formula & symmetry & system & measured & theory & remark & magnetic moment [μB/atom] \\
\hline
Co4PdNi(11-20) slab & P-6m2, No. 187 & 6.3 Å thick layer & - & GGA-PBEsol & - & 1.37 \\
Ca2CuFeO3Se(100) slab & P4/nmm, No. 129 & 3.8 Å thick layer & - & GGA-PBEsol & - & 0.59 \\
CuTaVO6 & P1 & - & - & WC & not the ground state & 0.11 \\
MnAlTe4 & P2/m, No. 10 & two-dimensional crystal, 1-layer slab & - & mBEEF & - & 0.47 \\
double perovskite Ba2NiMoO6 & Fm-3m & - & - & PBEsol+U & - & 0.20 \\
Ti2CuAl3 & P6_3/mmc, No. 194 & - & - & r2SCAN meta-GGA & - & 0.28 \\
MnCuGa(10-10) slab & P6_3/mmc, No. 194 & 10.6 Å thick layer & - & BEEF-vdW & - & 1.11 \\
RuPd5Pt3 & Imm2, No. 44 & - & - & vdW-DF2 & doubtful & 0.52 \\
Ni8P(100) slab & I4/mmm, No. 139 & 10.9 Å thick layer & - & HSE12s & doubtful: the cells may be in different spin or electronic states, so their differences needn't come from the stated change & 0.81 \\
Cs4RhO4(100) slab & I4/m, No. 87 & 8.6 Å thick layer & - & HSE06 hybrid DFT & not the ground state & 0.33 \\
A15 Fe & - & - & Fe (bcc, Im-3m): saturation moment per atom 2.2 μB & HSE06 hybrid DFT & - & 2.89 \\
MoVSe2Te2 & Pm, No. 6 & two-dimensional crystal, 3 monolayers & - & optB86b-vdW & - & 0.10 \\
Ti3Cr5 & Im-3m, No. 229 & - & - & mTASK & doubtful & 1.46 \\
Rb2VCl4Br2(100) slab & I4/mmm, No. 139 & 10.6 Å thick layer & - & HSE06 hybrid DFT & - & 0.11 \\
Cr2Hf2C3 & C2/m & (001) surface, 4.8 Å film & - & HSE06 hybrid DFT & - & 0.64 \\
Rh2NiAl(110) slab & Fm-3m, No. 225 & 4.2 Å thick layer & - & GGA-PBEsol & - & 0.42 \\
CeAgGe & P6_3mc, No. 186 & - & - & r2SCAN-L & - & 0.34 \\
TiMnS4 & P2/m, No. 10 & two-dimensional crystal, 1-layer slab & - & DFT-LDA & - & 0.47 \\
CaLaCo4P4 & P4/mmm & (101) surface, 10.6 Å film & - & vdW-DF-C09 & - & 0.04 \\
LiMnF4(010) slab & P2_1/c, No. 14 & 4.6 Å thick layer & - & LDA+U & - & 0.67 \\
V2TiMoO8(010) slab & Cmm2, No. 35 & 9.9 Å thick layer & - & r2SCAN meta-GGA & - & 0.28 \\
FeIn2Se4 & I-42m & - & - & HSE06 hybrid DFT & - & 0.57 \\
Ag2Cr2SiS6(010) slab & C2/m, No. 12 & 15.4 Å thick layer & - & r2SCAN meta-GGA & not the ground state & 0.55 \\
CmO2 & Fm-3m, No. 225 & - & - & r2SCAN meta-GGA & - & 2.00 \\